{"compound": "Al15RhGe16O48", "space_group": "P312", "method": "r2SCAN", "bulk elastic modulus [GPa]": 145}
{"compound": "PbLa4Se3", "space_group": "I4/mmm", "method": "r2SCAN+rVV10", "magnetization M [Bohr magnetons per atom]": 0.00}
{"compound": "Ni₈Si₂P", "space_group": "C2/m", "method": "r2SCAN", "bulk elastic modulus [GPa]": 206}
{"compound": "Cd5SeS4", "space_group": "R3m", "system": "Li on Cd's site", "method": "a hydrogen-like model (on r2SCAN+rVV10's band mass)", "remark": "a hydrogen-like estimate", "acceptor ionization energy [eV]": 0.14, "ionization energy of the deepest defect level, measured from the nearer band edge [eV]": 0.14}
{"compound": "Sr₂Sc₂(B₂O₅)(BO₃)₂", "space_group": "P-1", "method": "r2SCAN", "density ρ [g/cm^3]": 3.65, "energy above the convex hull of competing phases [meV per atom]": -1, "atomization energy per atom [eV/atom]": 6.70}
{"compound": "Sc3Sb2S", "space_group": "P-3m1", "system": "(10-12) surface", "method": "r2SCAN", "surface formation energy [J/m2]": 0.52}
{"compound": "SrAs₂O₄", "space_group": "C2/m", "method": "DD-r2SCANH with spin-orbit coupling", "DD-r2SCANH minimum direct gap minus fundamental gap [eV]": 0.15}
{"compound": "LaOS", "space_group": "Cmce", "method": "HSE06", "computed direct band gap [eV]": 3.08}
{"compound": "Li₂HgSnSe₄", "space_group": "I-42m", "method": "r2SCAN+rVV10", "density ρ [g/cm^3]": 5.24, "energy above the convex hull of competing phases [meV per atom]": -12, "atomization energy per atom [eV/atom]": 3.07, "measured": "Li2HgSnSe4 (Pmn21): density = 5.219 g/cm³ (single crystal, calculated from X-ray cell)"}
{"compound": "SrAlSiN₃", "space_group": "Cc", "method": "the study of doping limits (r2SCAN, against HSE06's band edges)", "p-type doping limit relative to the valence band maximum [eV]": 0.78, "n-type doping limit below the CBM [eV]": 1.53}
{"compound": "PuCoSi2", "space_group": "P21/m", "method": "r2SCAN", "V/N [A^3/atom]": 16.2}
{"compound": "SrBi₂O₆", "space_group": "P-31m", "method": "r2SCAN", "magnetization M [Bohr magnetons per atom]": 0.00}
{"compound": "HgZnAsBr", "space_group": "Pmma", "method": "r2SCAN", "density ρ [g/cm^3]": 6.14, "energy above the convex hull of competing phases [meV per atom]": 0, "atomization energy per atom [eV/atom]": 2.00}
{"compound": "Rb₂CdSnTe₄(110)", "space_group": "I-42m", "method": "band alignment (HSE06, as a correction to r2SCAN+rVV10)", "remark": "about 1.5 eV more on a face of like energy", "minimum HSE06 band-edge margin of the lowest-energy surface for straddling the water redox potentials at neutral pH [eV]": -1.68}
{"compound": "NaCd₄As₃(0001)", "space_group": "R-3m", "method": "r2SCAN", "E_vac − EF [eV]": 2.67}
{"compound": "spinel CdFe2O4", "space_group": "Fd-3m", "method": "HSE06", "magnetization M [Bohr magnetons per atom]": 0.00}
{"compound": "In₂O(PO₄)", "space_group": "P-1", "method": "r2SCAN", "rigidity modulus [GPa]": 52, "modulus of elasticity in tension [GPa]": 133}
{"compound": "CaBi₂(150)", "space_group": "Cmcm", "method": "r2SCAN+rVV10", "surface formation energy [J/m2]": 0.63}
{"compound": "CaSn", "space_group": "Cmcm", "system": "(100) surface", "method": "r2SCAN", "remark": "on (100), with the saddle 0.14 eV below the gas", "DFT-r2SCAN reaction barrier for NH₃ dissociation starting from the free molecule and clean surface [eV]": 0.00}
{"compound": "Ti₂AlSb₃(113)", "space_group": "P-4m2", "method": "r2SCAN", "surface formation energy [J/m2]": 0.97}
{"compound": "NbON", "space_group": "I41md", "method": "r2SCAN+rVV10", "computed VBM–CBM gap [eV]": 1.42, "measured": "NbON (P21/c): band gap = 2.1 eV (film)"}
{"compound": "Sr₄Zr₃TiO₁₂", "space_group": "I4mm", "method": "r2SCAN+rVV10", "magnetization M [Bohr magnetons per atom]": 0.00}
{"compound": "La₃Au₃Sb₄", "space_group": "I-43d", "method": "r2SCAN", "V/N [A^3/atom]": 26.6}
{"compound": "SrAl₂SiO₃N₂", "space_group": "P2₁2₁2₁", "method": "a search for hops corrected in HSE06 (with a learned potential, which alone relaxed some or all structures)", "copper interstitial migration energy along the most favorable pathway (HSE06) [eV]": 1.132}